{"compound": "ordered Mg0.5Zn0.5O", "space_group": "Pmc21, orthorhombic", "method": "r²SCAN", "lattice parameter along the a axis [Å]": 3.265, "unit-cell parameter b [Å]": 5.614, "unit-cell parameter c [Å]": 5.153, "crystal density [g cm⁻³]": 4.279, "avg. NN distance r_NN [Å]": 1.965, "shortest interatomic distance d_min [Å]": 1.959}
{"compound": "ThCr2Si2-type Ru2BaAs2", "method": "r²SCAN", "lattice parameter along the a axis [Å]": 4.162, "unit-cell parameter c [Å]": 12.40, "experiment": "a = 4.152, c = 12.25 Å (ThCr2Si2-type tetragonal, 300 K, powder XRD)"}
{"compound": "ZnLi2Si3", "space_group": "Cm, monoclinic", "system": "Al substitutional on Si (Al_Si) (next to 6 Li, 1 Si and 3 Zn), 1 of 12 replaced", "method": "GGA-PBE", "lattice parameter along the a axis [Å]": 7.042, "unit-cell parameter b [Å]": 4.080, "unit-cell parameter c [Å]": 6.626, "average distance from the dopant site to its 10 nearest neighbors [Å]": 2.667, "volume change per atom [%]": 1.322}
{"compound": "Ga2Ca", "space_group": "P63/mmc, hexagonal", "method": "GGA-PBE", "lattice parameter along the a axis [Å]": 4.503, "unit-cell parameter c [Å]": 7.374, "crystal density [g cm⁻³]": 4.604, "avg. NN distance r_NN [Å]": 2.789, "shortest interatomic distance d_min [Å]": 2.676, "experiment": "a = 4.471, c = 7.392 Å (Guinier powder XRD)"}
{"compound": "AgNO3 (lunar caustic)", "space_group": "R3c, rhombohedral", "system": "Cd substitutional on Ag (Cd_Ag), 12.5% Cd-doped", "method": "GGA-PBEsol", "lattice parameter along the a axis [Å]": 5.016, "unit-cell parameter c [Å]": 17.43, "average distance from the dopant site to its 6 nearest neighbors [Å]": 2.314, "volume change per atom [%]": -0.352}
{"compound": "ordered Cd0.5Hg0.5Te", "space_group": "P3m1, trigonal", "system": "Al substitutional on Hg (Al_Hg), 25% Al-doped", "method": "GGA-PBE", "lattice parameter along the a axis [Å]": 4.698, "unit-cell parameter c [Å]": 7.573, "average distance from the dopant site to its 4 nearest neighbors [Å]": 2.704, "volume change per atom [%]": -0.276}
{"compound": "HfZrN2", "space_group": "P-3m1", "system": "Ta substituting for Hf (site 1 of 2), 11.1% Ta", "method": "GGA-PBEsol", "lattice parameter along the a axis [Å]": 3.192, "unit-cell parameter c [Å]": 15.65, "average distance from the dopant site to its 6 nearest neighbors [Å]": 2.245, "volume change per atom [%]": -0.464}
{"compound": "diamond cubic Si", "space_group": "Fd-3m", "method": "r²SCAN", "lattice parameter along the a axis [Å]": 5.440, "crystal density [g cm⁻³]": 2.318, "avg. NN distance r_NN [Å]": 2.355, "mean nearest-neighbour (NN) distance of silicon for a coordination number of 4 [Å]": 2.355, "experiment": "a = 5.43 Å (diamond, 300 K), density 2.33 g/cm³ (bulk)"}
{"compound": "Na2Sr2CS", "space_group": "P-6", "system": "Cl substituting for S (site 2 of 3), 1 in 6", "method": "GGA-PBEsol", "lattice parameter along the a axis [Å]": 7.195, "unit-cell parameter c [Å]": 8.726, "average distance from the dopant site to its 9 nearest neighbors [Å]": 3.139, "volume change per atom [%]": 1.074}
{"compound": "ZrGeTe", "space_group": "P4/nmm, tetragonal", "method": "GGA-PBE", "lattice parameter along the a axis [Å]": 3.897, "unit-cell parameter c [Å]": 8.682, "crystal density [g cm⁻³]": 7.341, "avg. NN distance r_NN [Å]": 2.880, "shortest interatomic distance d_min [Å]": 2.756, "experiment": "a = 3.867, c = 8.579 Å (tetragonal ZrSiS-type (PbFCl-type), single crystal, 300 K, single-crystal X-ray diffraction), density 7.66 g/cm³ (tetragonal, X-ray density)"}
{"compound": "PtPBr", "space_group": "P3m1, trigonal", "method": "PBE+D3(BJ)", "lattice parameter along the a axis [Å]": 3.503, "unit-cell parameter c [Å]": 5.939}
{"compound": "Zn2MgO3", "space_group": "Imm2, orthorhombic", "method": "GGA-PBE", "lattice parameter along the a axis [Å]": 3.275, "unit-cell parameter b [Å]": 9.791, "unit-cell parameter c [Å]": 4.594, "crystal density [g cm⁻³]": 4.578, "avg. NN distance r_NN [Å]": 1.991, "shortest interatomic distance d_min [Å]": 1.982}
{"compound": "FeCo", "system": "film, in (010) orientation,, ~10 Å thick ({110} of the parent cubic lattice)", "method": "GGA-PBEsol", "lattice parameter along the a axis [Å]": 2.777, "unit-cell parameter b [Å]": 3.938, "avg. NN distance r_NN [Å]": 2.390, "vertical distance between the top and bottom atoms [Å]": 8.133}
{"compound": "Al5GaN6", "space_group": "P3m1, trigonal", "method": "GGA-PBE", "lattice parameter along the a axis [Å]": 3.143, "unit-cell parameter c [Å]": 15.18}
{"compound": "Ag3Li", "space_group": "P63/mmc, hexagonal", "system": "Cu substitutional on Li (Cu_Li), 25% Cu-doped", "method": "r²SCAN", "lattice parameter along the a axis [Å]": 5.706, "unit-cell parameter c [Å]": 4.655, "average distance from the dopant site to its 12 nearest neighbors [Å]": 2.836, "volume change per atom [%]": -1.079}
{"compound": "CuGaBr4", "space_group": "C2/m", "method": "PBE+D3(BJ)", "lattice parameter along the a axis [Å]": 12.49, "unit-cell parameter b [Å]": 3.759, "unit-cell parameter c [Å]": 6.477, "crystal density [g cm⁻³]": 5.045, "avg. NN distance r_NN [Å]": 2.561, "lattice angle β of the conventional cell [degrees]": 101.2}